Calculated properties

FeBiO4 (space group Cmmm)
functional: HSE12
maximum site-projected spin moment: 4.260 Bohr magnetons

NiSeO3 (nickel selenite) (space group No. 62)
functional: HISS
remark: not the ground state
maximum site-projected spin moment: 1.795 Bohr magnetons
experimental value: ordered moment = 2.11 μB (for Ni, 2.3 K, neutron powder diffraction)

černýite (copper cadmium tin sulfide), Pt_Cd center, sublattice concentration 1/4
functional: LDA
maximum site-projected spin moment: 0.002 Bohr magnetons

zirconium oxide (Zr3O2), (10-11) slab, ~12 Å thick, outermost Zr replaced by Ti
functional: r2SCAN
maximum site-projected spin moment: 0.425 Bohr magnetons

epsilon-iron monosilicide (001) (space group No. 198), 4.4 Å thick film
functional: HSE06
maximum site-projected spin moment: 2.775 Bohr magnetons

sodium calcium tantalum oxide (Na3Ca2TaO6) (space group No. 70), Cl_O center (site 1 of 2), sublattice concentration 1/12
functional: r2SCAN+rVV10
remark: doubtful: differences from other cells or methods may come from unequal k-meshes, smearings or other settings
maximum site-projected spin moment: 0.420 Bohr magnetons

Mn2CoO6 (space group C2/m), sheet, 2 layers
functional: r2SCAN
remark: not the ground state
maximum site-projected spin moment: 2.688 Bohr magnetons

rubidium sodium iridium fluoride (RbNaIrF6) (space group No. 149)
functional: r2SCAN
maximum site-projected spin moment: 0.610 Bohr magnetons

strontium vanadium oxide (SrVO3) (space group No. 11)
functional: PBEsol+U
maximum site-projected spin moment: 1.016 Bohr magnetons

CrTe3Se8 (space group No. 164)
functional: HSE06
maximum site-projected spin moment: 3.047 Bohr magnetons

MnBaP2S8 (11-20) (space group No. 147), 8.7 Å thick film
functional: PBEsol
maximum site-projected spin moment: 2.486 Bohr magnetons

orthorhombic europium(III) fluoride (010), 10.5 Å thick film
functional: r2SCAN
maximum site-projected spin moment: 5.964 Bohr magnetons

UGeO4 (space group No. 88)
functional: PBEsol+U
maximum site-projected spin moment: 2.039 Bohr magnetons

barium iridium platinum oxide (BaIrPtO6) (space group No. 149), (11-20) surface plane, 7.9 Å thick film
functional: PBEsol
maximum site-projected spin moment: 0.569 Bohr magnetons

potassium holmium sulfide (KHoS2) (space group No. 166), (11-20) surface plane, 6.0 Å thick film
functional: PBEsol
remark: not the ground state
maximum site-projected spin moment: 3.784 Bohr magnetons

VOBr2 (vanadium oxydibromide) (space group No. 71)
functional: r2SCAN+D3(BJ)
maximum site-projected spin moment: 0.906 Bohr magnetons

tantalum niobium oxide (TaNbO5) (space group No. 11), N_O center (next to 3 Nb), 10% N doping
functional: LDA
remark: doubtful: differences from other cells or methods may come from unequal k-meshes, smearings or other settings
maximum site-projected spin moment: 0.286 Bohr magnetons

WCoGdNaO6 (space group No. 4)
functional: HSE06
maximum site-projected spin moment: 6.935 Bohr magnetons

PbFCl-type NdSF (001), 6.8 Å thick film
functional: MS0
maximum site-projected spin moment: 2.599 Bohr magnetons

strontium iron tantalum oxide (Sr2FeTaO6), (010) slab, ~11 Å thick, outermost O replaced by S
functional: r2SCAN
maximum site-projected spin moment: 4.015 Bohr magnetons

HfCrFeAl (space group F-43m)
functional: LDA
maximum site-projected spin moment: 2.565 Bohr magnetons

ilmenite-type sodium manganese trichloride (10-11), 5.4 Å thick film
functional: r2SCAN+rVV10
remark: doubtful: the result may have an error that comes from the set-up or the analysis
maximum site-projected spin moment: 4.473 Bohr magnetons

VGeO4 (110) (space group No. 109), 6.6 Å thick film
functional: PBEsol
maximum site-projected spin moment: 1.044 Bohr magnetons

CuAgAsO4 (space group No. 82), neutral Ag_Cu center, 28-atom simulation cell
functional: HSE06
maximum site-projected spin moment: 0.769 Bohr magnetons

Al5GaN5P (space group No. 8), neutral Vac_N center (site 5 of 5), 36-atom simulation cell
functional: r2SCAN
maximum site-projected spin moment: 0.109 Bohr magnetons

cesium yttrium manganese bromide (CsYMnBr6) (space group No. 149), (11-20) surface plane, 3.5 Å thick film
functional: PBEsol
maximum site-projected spin moment: 4.260 Bohr magnetons

NpO2F2 (neptunyl fluoride) (space group No. 166), nanosheet, thickness of 3 layers
functional: rVV10
maximum site-projected spin moment: 0.785 Bohr magnetons

manganese aluminum silicide (Mn2AlSi) (space group No. 139), (100) surface plane, 3.7 Å thick film
functional: AM05
maximum site-projected spin moment: 3.040 Bohr magnetons

Y6VO12 (space group R-3)
functional: BLYP+U
remark: doubtful: a missing or small moment may come from starting with too little spin, or none
maximum site-projected spin moment: 0.000 Bohr magnetons

V4MnIr5 (space group P4/mmm)
functional: r2SCAN
remark: doubtful
maximum site-projected spin moment: 3.566 Bohr magnetons

NiCO5 (space group No. 1)
functional: rVV10
maximum site-projected spin moment: 1.141 Bohr magnetons

barium lanthanum tantalum oxide (Ba2LaTaO6) (space group No. 148), Cd_La center, sublattice concentration 1/4
functional: r2SCAN+D3(BJ)-ATM
maximum site-projected spin moment: 0.077 Bohr magnetons